Calculated properties

According to HSE06, In$_{2}$CdSiAs$_{2}$P$_{2}$ [Fmm2] has a highest zone-centre vibration of the computed cell of 451.5 cm⁻¹ and an energy of mixing from CdIn2SiAs4 and CdIn2SiP4 in the I-42m structure of 6.566 meV/atom. At the PBEsol level, CsK3H4S4 [R3m] shows a highest zone-centre vibration of the computed cell of 2566 cm⁻¹ and an energy of mixing from KHS and CsHS in the R3m structure of 19.42 meV/atom. At the r²SCAN level, the gallium aluminum bismuth antimonide GaAlBiSb [Cc] shows a highest zone-centre vibration of the computed cell of 308.6 cm⁻¹ and an energy of mixing from GaAlBi2 and GaAlSb2 in the I-42d structure of 4.089 meV/atom. At the HSE06 level, Zn$_{2}$HgCd$_{3}$Te$_{3}$Se$_{3}$ [Cm] shows a highest zone-centre vibration of the computed cell of 202.3 cm⁻¹ and an energy of mixing from Cd3HgZn2Te6 and Cd3HgZn2Se6 in the Cm structure of 12.34 meV/atom. When MgAgSb (I-4c2) is measured, the longitudinal speed of sound is 3.36 km/s and the transverse speed of sound is 1.715 km/s. According to PBEsol, γ-magnesium silver antimonide has a highest zone-centre vibration of the computed cell of 196.8 cm⁻¹, a Poisson's ratio (Hill average) of 0.367, a longitudinal speed of sound in a polycrystal of 3.875 km/s, a transverse speed of sound in a polycrystal of 1.774 km/s and an elastic Debye temperature of 210.6 K. According to PBEsol, K$_{3}$CsH$_{3}$Br [Pmmm] has a highest zone-centre vibration of the computed cell of 671.8 cm⁻¹. According to HSE06, InAl2GaP3As [Amm2] has a highest zone-centre vibration of the computed cell of 434.4 cm⁻¹ and an energy of mixing from InGa3P3As and InAl3P3As in the Amm2 structure of -1.989 meV/atom. At the r2SCAN+D3(BJ) level, BSeCl [Amm2] shows a highest zone-centre vibration of the computed cell of 1024 cm⁻¹. At the r²SCAN level, Li2SnO3 [C2/c] shows a highest zone-centre vibration of the computed cell of 659.1 cm⁻¹. According to r²SCAN, Ga$_{3}$InSb$_{3}$As [Pmm2] has a highest zone-centre vibration of the computed cell of 237.8 cm⁻¹ and an energy of mixing from InGa3As4 and InGa3Sb4 in the Pmm2 structure of 27.45 meV/atom. According to SG4, Sn$_{3}$PbTeSe$_{3}$ [Amm2] (remark: doubtful: the cells may differ in a second way, such as a distortion that only some of them made, so their differences needn't come from the stated change) has a highest zone-centre vibration of the computed cell of 138.0 cm⁻¹ and an energy of mixing from PbSn3Te4 and PbSn3Se4 in the Cmmm structure of 14.84 meV/atom. At the PBEsol level, GaCuSeTe [I2$_{1}$2$_{1}$2$_{1}$] shows a highest zone-centre vibration of the computed cell of 221.1 cm⁻¹.